Simulation summary

[an optimally tuned hybrid with spin-orbit coupling] InGaSe3 (space group P61): calculated band gap = 2.57 eV
[HSE06] BiLa3O6 (space group I213, cubic): calculated band gap = 3.79 eV
[r2SCAN] In3CsO5 (space group Pnma, orthorhombic): calculated band gap = 2.15 eV
[r2SCAN] Ga2CuIr (space group Fm-3m, cubic): calculated band gap = 0.00 eV
[HSE06] CuLuS2 (space group P3m1, trigonal): calculated band gap = 2.55 eV
[TASK] barytocalcite BaCaC2O6: calculated band gap = 6.33 eV
[HSE06] GaNdSb2 (space group I-42d, tetragonal) (remark: 4f levels left out): calculated band gap = 0.00 eV
[HSE06] WErN2 (space group Pnma, orthorhombic) (remark: 4f levels left out): calculated band gap = 0.00 eV
[DD-r2SCANH with spin-orbit coupling] Cu2CdSiS4 (space group Pmn21): calculated band gap = 2.51 eV [measured: band gap 2.45 eV (orthorhombic)]
[HSE06] Ga15RhGe4Sb8Te4 (space group Cm, monoclinic): calculated band gap = 0.00 eV
[an optimally tuned hybrid with spin-orbit coupling] chalcopyrite InCuS2 (space group I-42d, tetragonal): calculated band gap = 1.41 eV [measured: band gap 1.5 eV (tetragonal, direct)]
[HSE06] Ti7ZrNi16O32 (space group P-43m, cubic): calculated band gap = 4.05 eV
[HSE06] W2InAgO8 (space group P2/c, monoclinic): calculated band gap = 3.43 eV [measured: W2InAgO8 (P2/c): band gap 3.12 eV (nanostructure, UV-vis diffuse reflectance)]
[HSE06] Ag2CdSiSe4 (space group Pmn21): calculated band gap = 1.46 eV
[r2SCAN] Sn4Zn4O11 (space group P1, triclinic): calculated band gap = 1.76 eV
[DD-r2SCANH with spin-orbit coupling] SrSn3Se4 (space group Pm): calculated band gap = 0.99 eV